Computed values

## SnGeSi2O8 (space group Imm2, orthorhombic), +1% uniaxial strain along [010]
r²SCAN results
longest Ge bond length in the first coordination shell: 1.926 Å
average Poisson strain: -0.089 %

## NiTe, sheet
GGA-PBE results
density of electronic states g(E) within roughly 0.2 eV on either side of the Fermi level: 0.928 states/eV per atom

## Pb2Si3C5 (space group P3m1, trigonal)
PET-OMat-S (machine-learned potential) results
volume: 14 Å³/atom

## PbZnSe2 (space group R-3m), on the lattice of PbZnS2
PBE+SOC results
theoretical band gap Eg: 0.0 eV

## CoIrRuTa (space group Pmmm, orthorhombic), -0.8% uniaxial strain along [100]
DFT-LDA results
volume: 13 Å³/atom

## Ni2Na7CsO6 (space group C2/m, monoclinic)
PBE+U results
magnetic moment: 0.0 Bohr magnetons per atom

## NiPt3Si4 (space group Cmc2_1, orthorhombic), -2% biaxial strain in the (001) plane
SevenNet-0 (machine-learned potential) results
energy difference ΔE with respect to the unstrained lattice: 5.433 meV atom⁻¹
mean in-plane stress σ∥ (positive = tensile): -3.113 GPa

## Co3NiCu3In (space group P-6m2)
LAK results
magnetic moment: 0.8 Bohr magnetons per atom

## CdPbSSe (space group P4/mmm, tetragonal)
rSCAN results
density of electronic states g(E) within roughly 0.2 eV on either side of the Fermi level: 0.117 states/eV per atom

## Ta2O5 (space group Cmmm, orthorhombic), -1.6% uniaxial strain along [001]
PET-OMat-S+D3(BJ) (machine-learned potential) results
energy difference ΔE with respect to the unstrained lattice: 8.112 meV atom⁻¹
uniaxial stress σ (positive in tension): -11.78 GPa

## TiSrO3 (space group Amm2, orthorhombic)
SCAN results
conduction-band effective mass: 0.62 m₀
experiment: TiSrO3 (Pm-3m): electron mass = 1.8 mₑ (roughly, a density-of-states mass, at light doping, below 9 K, from the electronic specific heat, on Nb-doped single crystals)

## VCoBa2O6 (space group Pmm2, orthorhombic)
GGA-PBEsol results
magnetic moment: 0.3 Bohr magnetons per atom